{"compound": "CuO (copper monoxide)", "space_group": "P4/nmm", "method": "optB88-vdW", "electronic DOS in a window of about ±0.4 eV centered on the Fermi energy [states/eV per atom]": 0.505}
{"compound": "Pb2FeTaO6", "space_group": "P4/mmm", "method": "RPBE", "total magnetic moment per atom [μ_B/atom]": 0.43}
{"compound": "SnSrK2Cl6", "space_group": "P4/mmm", "method": "LDA", "conduction-band effective mass [mₑ]": 0.28}
{"compound": "LaAlO3", "space_group": "I4/mcm", "system": "+3% biaxial strain in the (001) plane", "expt.": "unstrained LaAlO3 (rhombohedral perovskite, R-3c): density 6.51 g/cm³", "method": "PBE", "unit-cell edge length a [Å]": 5.549, "lattice constant c [Å]": 7.510, "volumetric mass density [g/cc]": 6.144, "average nearest-neighbor distance [Å]": 2.049, "shortest Al–neighbor distance in the first coordination shell [Å]": 1.877, "longest Al bond length in the first coordination shell [Å]": 1.980}
{"compound": "ordered WZr0.5Ti0.5N2", "space_group": "Pmm2", "method": "PBEsol", "volume [A^3/atom]": 10.3}
{"compound": "B1 scandium monoantimonide", "method": "PBEsol", "second-order elastic constant C44 [GPa]": 22.20, "ν (Hill average)": 0.282, "polycrystalline longitudinal elastic wave velocity vl [km/s]": 4.623, "aggregate shear-wave velocity VS [km/s]": 2.546, "θD from elastic constants [K]": 290.8}
{"compound": "ordered Hf0.8Zr0.2N", "space_group": "R-3m", "system": "+1% uniaxial strain along [11-20], other dimensions held", "method": "MACE-MPA-0 (machine-learned potential)", "total energy per atom referenced to zero strain [meV atom⁻¹]": 1.529, "uniaxial stress (+ tensile, − compressive) [GPa]": 4.138}
{"compound": "Pd5Co4Fe3", "space_group": "Pmmm", "method": "MACE-MPA-0 (machine-learned potential)", "bulk modulus [GPa]": 172}
{"compound": "ordered BaZr0.5Ti0.5O3", "space_group": "Fm-3m", "system": "+1.5% uniaxial strain along [110]", "method": "PET-OMat-S+D3(BJ) (machine-learned potential)", "softest optical mode frequency at q = 0 (negative if unstable) [cm^-1]": 57.73}
{"compound": "rutile SnO2", "space_group": "P42/mnm", "expt.": "volume 11.92 Å³/atom (diffraction)", "method": "PBE+D3(BJ)", "volume [A^3/atom]": 12.4}
{"compound": "PbFe2SrO6", "space_group": "P4/mmm", "method": "LDA", "unit-cell edge length a [Å]": 3.765, "lattice constant c [Å]": 7.530, "volumetric mass density [g/cc]": 7.817, "average nearest-neighbor distance [Å]": 2.034, "shortest Sr–neighbor distance in the first coordination shell [Å]": 2.646, "longest Sr bond length in the first coordination shell [Å]": 2.662}
{"compound": "Hg2MgN2", "space_group": "P-3m1", "method": "PET-OMAD-S (machine-learned potential)", "remark": "without LO-TO splitting", "ω_max(Γ) [cm^-1]": 399}
{"compound": "NiAg3", "space_group": "Pmm2", "method": "PBE", "E_f [eV atom⁻¹]": 0.18}
{"compound": "α-ditantalum carbide", "space_group": "P-3m1", "system": "at 15 GPa", "method": "SCAN", "electronic DOS in a window of about ±0.2 eV centered on the Fermi energy [states/eV per atom]": 0.218}
{"compound": "Sc3La4LuSi4", "space_group": "C2/m", "system": "+1% uniaxial strain along [001]", "method": "WC", "calculated band gap [eV]": 0.00}
{"compound": "Al2CuNiRu", "space_group": "I4mm", "method": "PBEsol", "electronic DOS in a window of about ±0.2 eV centered on the Fermi energy [states/eV per atom]": 0.540}
{"compound": "ordered AlP0.5Sb0.5", "space_group": "P-4m2", "system": "+3.6% shear strain between [110] and [001]", "method": "PBEsol", "softest optical mode frequency at q = 0 (negative if unstable) [cm^-1]": 90.32}
{"compound": "Pb4Pt", "space_group": "P4/nbm", "system": "at 4.5 GPa", "method": "SCAN", "remark": "doubtful: the k-mesh, or the interpolation on it, may be too coarse", "electronic DOS in a window of about ±0.2 eV centered on the Fermi energy [states/eV per atom]": 0.426}
{"compound": "AlZr3HfYN2", "space_group": "P3m1", "system": "at 10 GPa", "method": "PBEsol", "electronic DOS g(EF) [states/eV per atom]": 0.552}
{"compound": "YLuTa2O8", "space_group": "P2", "method": "r²SCAN", "E_f [eV atom⁻¹]": -3.58}
{"compound": "In2Si2O7", "space_group": "C2/m", "method": "rev-vdW-DF2", "calculated band gap [eV]": 2.58}
{"compound": "BiFePbBaO6", "space_group": "F-43m", "method": "MACE-MPA-0 (machine-learned potential)", "softest optical mode frequency at q = 0 (negative if unstable) [cm^-1]": -153.5}
{"compound": "Cu2CsBr3", "space_group": "Cmcm", "system": "+1% uniaxial strain along [010], other dimensions held", "method": "r²SCAN", "conduction-band effective mass [mₑ]": 0.36}
{"compound": "ordered Al0.5Ga0.5N", "space_group": "P3m1", "system": "-1.5% uniaxial strain along [1-100], other dimensions held", "method": "PBE", "harmonic average of the effective mass of holes over crystal directions [mₑ]": 0.593, "total energy per atom referenced to zero strain [meV atom⁻¹]": 2.761, "uniaxial stress (+ tensile, − compressive) [GPa]": -5.335}